Computed values

tetragonal MnRhPdGa (I-4m2) | r²SCAN | net magnetization: 0.0 Bohr magnetons per atom
D024 TiPt3 (P63/mmc) | r²SCAN | formation energy per atom: -0.9 eV atom⁻¹
tetragonal BaHfN2 (P4/nmm) | GGA-PBEsol | modulus of rigidity: 42 GPa | Young's modulus E: 113 GPa
tetragonal Bi3O4I (P4/mmm) | r²SCAN | ion-clamped dielectric constant (r²SCAN): 6.67
orthorhombic-I ZrO2 | HSE | calculated minimum direct energy gap: 5.17 eV [measured: ZrO2 (monoclinic, P21/c): smallest direct gap 5.3 eV (electron energy loss spectroscopy)]
PtGaAl (F-43m), (110) surface | r²SCAN | work function: 4.6 eV
orthorhombic GeSi13C14 (Pmm2), V_C | the study of a defect in DD-RSH-CAM (with r²SCAN+rVV10's lattice and size correction) | depth of the defect donor level below the conduction band edge (DD-RSH-CAM functional): 0.46 eV | depth of the deepest C vacancy level from the nearest band edge (DD-RSH-CAM): 0.59 eV
Cu3Pa7O19 (P63/m), neutral O vacancy | r²SCAN | change in net spin moment caused by a single vacancy: 0.00 μ_B
orthorhombic CdBeTe2 (Pmc21) | HSE06 with spin-orbit coupling where it matters, averaged at 300 K | average hole effective mass (HSE06): 0.40 m_0
MgNiP2S6 (P21) | r²SCAN+rVV10 | formation energy per atom: -0.7 eV atom⁻¹
ThNi (Cmcm) | r²SCAN | K_0: 82 GPa
BiRhWO6 (P3) | r²SCAN | ion-clamped dielectric constant (r²SCAN): 7.17
orthorhombic SrSc7Se4S4 (Pmmm) | r²SCAN | formation energy per atom: -2.0 eV atom⁻¹
monoclinic W4O11 (P2/c) | HSE | calculated minimum direct energy gap: 0.78 eV
orthorhombic NaLi3TiTeSe3 (Pnma) | HSE | calculated energy gap: 2.9 eV
cubic HfTiW4(331) (F-43m) | r²SCAN | surface energy per unit area: 3.4 J m-2